Calculated properties

[DFT-PBEsol] HgCd4S3Se2 (R3m, no. 160) (remark: doubtful: the gap is so narrow that the bands may be crossed or inverted): calculated band gap E_g = 0.1 eV
[DFT-PBE] ZnCuRh4O8 (F-43m, no. 216): calculated band gap E_g = 0.0 eV
[DFT-PBE] AgBiO2 (P63/mmc): calculated band gap E_g = 0.6 eV
[DFT-PBE] Mn2IrCu (Pmmm, no. 47): calculated band gap E_g = 0.0 eV
[HSE06@PBE] hafnium silicate (Cmmm, no. 65), -0.75% uniaxial strain along [001]: calculated band gap E_g = 3.7 eV [experiment: unstrained HfSiO4 (amorphous): band gap = 6.0 eV]
[DFT (r2SCAN)] InGaAl2S5O (P1, no. 1), -1.5% biaxial strain in the (001) plane: calculated band gap E_g = 2.0 eV
[PBEsol+D3] Ga4PAs3 (Pm): calculated band gap E_g = 0.7 eV [experiment: Ga4PAs3 (alloy, F-43m): band gap = 1.72 eV (film, photoluminescence)]
[rev-vdW-DF2] water (P42nm, no. 102): calculated band gap E_g = 5.5 eV [experiment: H2O (ice, P63/mmc): optical gap = 7.4 eV (ultraviolet absorption edge)]
[DFT (LDA)] Sb2SeTe2, 2D form, +1.5% biaxial strain in its plane: calculated band gap E_g = 0.7 eV
[HSE06@PBE] Cs3CdCl5 (I4/mcm, no. 140): calculated band gap E_g = 5.0 eV
[DFT-PBEsol] delta-Ni5Ga3: calculated band gap E_g = 0.0 eV
[DFT-PBE] TaSiC2 (P3m1, no. 156): calculated band gap E_g = 0.0 eV
[DFT (LDA)] Cd3SeTe2 (P3m1, no. 156) (remark: doubtful: the gap is so narrow that the bands may be crossed or inverted): calculated band gap E_g = 0.0 eV
[GW (G0W0@PBE)] tungsten dioxide (R3m, no. 160): calculated band gap E_g = 1.7 eV
[DFT-PBEsol] VTa2NbS8 (Pmmm, no. 47), -2% biaxial strain in the (001) plane: calculated band gap E_g = 0.0 eV
[GLLB-SC] SnSi4Ge5 (Cm, no. 8): calculated band gap E_g = 0.6 eV
[DFT-PBE] LuInN2 (P3m1), on the lattice of ScInN2: calculated band gap E_g = 1.2 eV
[hybrid DFT (HSE06)] Sr2ScS3F (I4mm, no. 107): calculated band gap E_g = 2.9 eV
[hybrid DFT (HSE06)] Mo3S4Se2, 2D form: calculated band gap E_g = 2.1 eV
[LDA+SOC] HfWS2Se2 (P3m1, no. 156): calculated band gap E_g = 0.0 eV
[hybrid DFT (HSE06)] B2PN (P-4m2, no. 115): calculated band gap E_g = 1.4 eV
[DFT (LDA)] V3B4 (Immm, no. 71), +2% biaxial strain in the (010) plane: calculated band gap E_g = 0.0 eV
[DFT-PBE] LiAuS2 (P-1, no. 2), P-1 order with 46% unlike pairs: calculated band gap E_g = 0.3 eV
[WC] WNb2 (Fmmm, no. 69), on the lattice of WMo2: calculated band gap E_g = 0.0 eV